{"compound": "YTiNi", "space_group": "Pnma", "method": "optB88-vdW", "calculated electronic band gap [eV]": 0.00}
{"compound": "Li₄RhO₄", "space_group": "I4/m", "method": "r2SCAN", "calculated electronic band gap [eV]": 0.65}
{"compound": "TiN₂O₆F₂", "space_group": "P-3m1", "method": "HSE06+D3", "calculated electronic band gap [eV]": 3.01}
{"compound": "CsAs4N3O6", "space_group": "P6/mmm", "system": "+1.8% shear strain between [1-100] and [11-20]", "method": "HSE06", "calculated electronic band gap [eV]": 3.87}
{"compound": "SrPtGe₃", "space_group": "I4mm", "method": "PBEsol", "calculated electronic band gap [eV]": 0.00, "experimental value": "band gap = 0 eV (BaNiSn3 type, a metal, no gap)"}
{"compound": "H₄CoO₂F₂", "space_group": "C2/m", "method": "PBE0-1/3", "calculated electronic band gap [eV]": 7.30}
{"compound": "hexagonal WC", "system": "(11-20) in-plane biaxial strain of +1.5%", "method": "LDA (VWN)", "calculated electronic band gap [eV]": 0.00, "experimental value": "unstrained WC (P-6m2): band gap = 0 eV (a metal, no gap)"}
{"compound": "MgZn₃SeTe₃", "space_group": "P3m1", "method": "M06-SX", "calculated electronic band gap [eV]": 1.73}
{"compound": "Al₄SiC₄", "space_group": "P6₃mc", "system": "under an applied pressure of 4.5 GPa", "method": "r2SCAN-L", "calculated electronic band gap [eV]": 1.33, "experimental value": "Al4SiC4 (hexagonal wurtzite-type Al4SiC4, P63mc) at ambient pressure: band gap = 2.5 eV (phase modulated spectroscopic ellipsometry)"}
{"compound": "Hf₄FeAl₂O", "space_group": "P-3m1", "method": "TASK", "calculated electronic band gap [eV]": 0.00}
{"compound": "PbCd₄S₅", "space_group": "R3m", "method": "r2SCAN", "calculated electronic band gap [eV]": 1.65}
{"compound": "MoP2", "space_group": "Cmc21", "system": "at 3 GPa", "method": "LDA", "calculated electronic band gap [eV]": 0.00, "experimental value": "MoP2 (orthorhombic Cmc21) at ambient pressure: band gap = 0 eV (metallic, no gap)"}
{"compound": "PtTaF₆", "space_group": "C2/m", "method": "BEEF-vdW", "calculated electronic band gap [eV]": 0.00}
{"compound": "VSnS₂Se₂", "space_group": "C2/m", "method": "PBEsol+DMFT", "calculated electronic band gap [eV]": 0.00}
{"compound": "Au₂N₄TeSe", "space_group": "P1", "method": "HSE06+D3", "calculated electronic band gap [eV]": 1.59}
{"compound": "Si3TeO8", "space_group": "C2", "method": "r2SCAN", "calculated electronic band gap [eV]": 4.31}
{"compound": "NbMo2S3Se3", "space_group": "P3m1", "method": "HSE06+D3(BJ)", "calculated electronic band gap [eV]": 0.00}
{"compound": "SnSSe", "space_group": "Pmc21", "method": "HSE06+D3", "calculated electronic band gap [eV]": 1.46, "experimental value": "SnSSe (alloy, P-3m1): band gap = 1.59 eV (nanostructure, diffuse reflectance)"}
{"compound": "Sr₂Pb₄I₁₁Br", "space_group": "Pm", "method": "DD-r2SCANH+SOC", "calculated electronic band gap [eV]": 2.72}
{"compound": "ZnCdAl₄O₈", "space_group": "F-43m", "system": "under an applied pressure of 8 GPa", "method": "N12-SX", "calculated electronic band gap [eV]": 5.51}
{"compound": "AlGa3Sn4Te4", "space_group": "Pm", "method": "LDA", "calculated electronic band gap [eV]": 0.00}
{"compound": "Nb₂CrRu", "space_group": "Fm-3m", "method": "r2SCAN", "calculated electronic band gap [eV]": 0.00}
{"compound": "cubic perovskite SrSnO₃", "system": "(111) in-plane biaxial strain of +1.5%", "method": "HSE06", "remark": "doubtful: two programs disagree under PBEsol", "calculated electronic band gap [eV]": 2.85, "experimental value": "unstrained SrSnO3 (Pnma): band gap = 4.1 eV"}
{"compound": "Ti3Sn", "space_group": "Pm-3m", "system": "+1.6% biaxial strain in the (001) plane", "method": "r2SCAN", "calculated electronic band gap [eV]": 0.00}
{"compound": "Ca₅Au₄Mg", "space_group": "P4/mmm", "system": "+2.4% [001] uniaxial strain, lateral dimensions fixed", "method": "HSE06", "calculated electronic band gap [eV]": 0.00}
{"compound": "WTiSn₂Te₈", "space_group": "C2/m", "method": "HSE06", "calculated electronic band gap [eV]": 0.00}
{"compound": "rutile SnO2", "space_group": "P42/mnm", "method": "GW (G0W0@PBE)", "calculated electronic band gap [eV]": 2.44, "experimental value": "band gap = 3.6 eV (bulk)"}
{"compound": "BiAs2InSe2Te4", "space_group": "Pm", "method": "MVS", "calculated electronic band gap [eV]": 0.55}
{"compound": "Sc3CoAg2", "space_group": "Cmmm", "system": "+1.2% biaxial strain in the (001) plane", "method": "HSE06", "calculated electronic band gap [eV]": 0.00}
{"compound": "Hf₂ZrGeO₈", "space_group": "Cmmm", "method": "PBEsol", "calculated electronic band gap [eV]": 2.42}
{"compound": "Pd₄Cu₃Sn₂", "space_group": "C2/m", "method": "optB88-vdW", "calculated electronic band gap [eV]": 0.00}
{"compound": "Nb6FeBi2", "space_group": "P-62m", "system": "-1.5% biaxial strain in the (11-20) plane", "method": "HSE06", "calculated electronic band gap [eV]": 0.00}